First-principles data

- tetragonal CdGd2Se4 (I-42d, no. 122): DFT-r2SCAN largest atomic magnetic moment 6.98 μ_B, magnetic polarization J 0.00 T, FM stabilisation energy against the most favourable competing order -1 meV per magnetic atom
- antifluorite Mg2Si: DFT-r2SCAN calculated minimum direct band gap 2.48 eV; vs measured: smallest direct gap = 2.17 eV (roughly, at 77 K, by reflectivity)
- tetragonal AlFr3Cl6 (P42/m, no. 84): r2SCAN+rVV10 formation enthalpy -2.17 eV atom⁻¹
- monoclinic CoAgF5 (C2/c, no. 15): r2SCAN+U density 4.93 g/cc
- orthorhombic ZrBaF6 (Cmme, no. 67): DFT-r2SCAN mean atomic volume 15.0 Å³/atom; vs measured: volume = 15.02 Å³/atom (293 K, diffraction)
- tetragonal Fe2K3F8 (I4/mmm, no. 139): DFT-r2SCAN formation enthalpy -2.70 eV atom⁻¹
- tetragonal AgNdCl4 (I41/a, no. 88): DFT-HSE06 (remark: 4f levels left out) calculated minimum direct band gap 4.83 eV
- trigonal GaAu3Mg2 (P-3m1, no. 164): DFT-PBE density 11.03 g/cc, signed distance to the hull of all other phases (positive above) 32 meV atom⁻¹, energy of cohesion 2.92 eV atom⁻¹, density of states at the Fermi level 0.29 per eV per atom
- RbLi4F5 (Amm2): DFT-PBE mean atomic volume 12.2 Å³/atom
- La3YSe6 (R-3c): DFT-HSE06 calculated band gap 2.01 eV
- orthorhombic VTiO4 (Pnc2, no. 30): DFT-r2SCAN mean atomic volume 9.9 Å³/atom
- BaTiN2 (Cmce): DFT-r2SCAN mean atomic volume 17.8 Å³/atom